DFT results

## CoHf6Sb2 (P-62m, #189)
r2SCAN results
bulk elastic modulus: 134 GPa

## TaSrSbO6 (P-6c2, #188)
HSE06 results
calculated energy gap: 4.64 eV

## ZrMnLuF9 (P3m1, #156)
r2SCAN results
formation enthalpy: -3.82 eV per atom

## TiTl2O2F2 (I4/mmm, #139)
HSE06 results
net magnetization: 0.00 Bohr magnetons per atom

## BiAgCs2 (Cmcm, #63)
PBE results
volume per atom: 46.1 A^3/atom

## LuPbO2Cl (P2_1/m, #11)
r2SCAN results
volume per atom: 19.3 A^3/atom

## Fe4O5(OH)3 (Pm)
r2SCAN+U results
site magnetic moment (max.): 3.92 μ_B
magnetisation μ0M: 0.08 T
magnitude of the spin polarization at the Fermi level: 34 %
lowest energy among non-FM spin configurations, referenced to FM: -112 meV per magnetic atom

## NbTiHfB6 (P-6m2, #187)
r2SCAN results
ρ_calc: 7.69 g/cm3
energy relative to competing phases: 14 meV atom⁻¹
cohesive energy Ec: 7.05 eV per atom
Fermi-level density of states: 0.22 per eV per atom

## NbRhGe (Pnma), compare: elements
PBE results
V_atom (PBE): 15.65 A^3/atom
PBE formation energy: -0.618 eV per atom

## OsWTa (P4mm, #99)
r2SCAN results
volume per atom: 16.0 A^3/atom

## EuCaAs (R3m, #160)
r2SCAN results
volume per atom: 36.0 A^3/atom

## BeB6As3 (R-3, #148)
HSE06 results
calculated smallest direct band-gap energy Eg,dir: 1.38 eV

## PdFeKF6 (F-43m, #216)
r2SCAN+U results
volume per atom: 15.1 A^3/atom

## silver niobium oxide (I4/mcm, #140)
r2SCAN results
calculated energy gap: 1.60 eV
experimental value: AgNbO3 (perovskite): band gap = 2.8 eV

## PtK2I5 (P4/m, #83)
r2SCAN+rVV10 results
volume per atom: 41.2 A^3/atom

## NiTb2BaO5 (Immm, #71)
r2SCAN+rVV10 results
bulk elastic modulus: 152 GPa

## Cr2Li2Si2O11 (R3, #146)
r2SCAN results
volume per atom: 14.3 A^3/atom

## AlCuSc (Cmcm, #63)
r2SCAN results
volume per atom: 16.2 A^3/atom

## trirutile V2LiF6
r2SCAN+U results
ρ_calc: 3.66 g/cm3
energy relative to competing phases: -15 meV atom⁻¹
Fermi-level density of states: 0.25 per eV per atom

## CrMnCs2S4 (C2, #5)
r2SCAN results
site magnetic moment (max.): 3.98 μ_B
magnetisation μ0M: 0.32 T

## spinel iron(II,III) sulfide
r2SCAN results
volume per atom: 17.3 A^3/atom
experimental value: volume = 17.20 Å³/atom (diffraction)

## CoCs2O3 (Cmce, #64)
r2SCAN+U results
formation enthalpy: -1.40 eV per atom

## CaHSBr (P6_3mc, #186)
G₀W₀@r2SCAN, before the exciton results
calculated G0W0 band gap without excitonic effects: 6.76 eV

## Ni2CdO4 (I4_1/amd, #141)
r2SCAN results
volume per atom: 10.9 A^3/atom